1. SiF4 (I-43m), at 8 GPa: r²SCAN+D3(BJ) (remark: doubtful) theoretical min. direct gap 9.887 eV
2. HgSbOSe (C2): r²SCAN0 theoretical min. direct gap 2.691 eV
3. potassium copper chloride (KCuCl₂) (R3̄m), +1% (0001) biaxial strain: B1WC theoretical min. direct gap 4.964 eV
4. strontium aluminum telluride (SrAl₂Te₄) (P4/nbm), -3% (110) biaxial strain: DFT-HSE06 theoretical min. direct gap 1.931 eV
5. AgCuCdSiSe4 (I-4), +2.4% uniaxial strain along [110]: DFT (LDA) (remark: doubtful: the gap is so narrow that the bands may be crossed or inverted) theoretical min. direct gap 0.081 eV
6. filled β-cristobalite-type CsTaN₂: LAK theoretical min. direct gap 2.726 eV; vs observed: band gap = 2.2 eV (powder, diffuse reflectance)
7. CaAu2GeS2Se2 (C2): DFT (LDA) theoretical min. direct gap 1.344 eV
8. Pb₄MgTeSe₄ (I4/m): DFT-HSE06 theoretical min. direct gap 1.570 eV
9. cinnabar-type HgSe (P3221): DFT-HSE06 theoretical min. direct gap 1.763 eV; vs observed: HgSe (F-43m): band gap = 0.0 eV (zero-gap material)
10. Lu₂TeSeH₂ (P6̄m2): HISS theoretical min. direct gap 2.544 eV
11. Ba3SrHf4O12 (Amm2), +3.6% biaxial strain in the (001) plane, other dimensions held: DFT-HSE06 theoretical min. direct gap 4.965 eV
12. GaB₄As₃PSb (P1), uniaxial strain ε = -0.8% along [100]: DFT-HSE06 theoretical min. direct gap 2.443 eV
13. wurtzite MgSe (P6₃mc), -4.5% equibiaxial strain in (101̄0), other strain components zero: BLYP theoretical min. direct gap 2.932 eV; vs observed: unstrained MgSe (zinc blende, F-43m): band gap = 4.05 eV (300 K)
14. Mg₃HgSe₂Te₂ (P3m1): MS2 theoretical min. direct gap 0.930 eV
15. Pt2SeS (Fmmm), -2.25% uniaxial strain along [100]: DFT-HSE06 theoretical min. direct gap 1.388 eV, strain-induced change in total energy 4.759 meV/atom, uniaxial stress (tension positive) -3.350 GPa
16. CdAlSiN₃ (P2₁), +3% equibiaxial strain in (100), other strain components zero: HSEsol theoretical min. direct gap 3.801 eV, strain-induced change in total energy 29.25 meV/atom, average in-plane stress (tensile positive) 13.27 GPa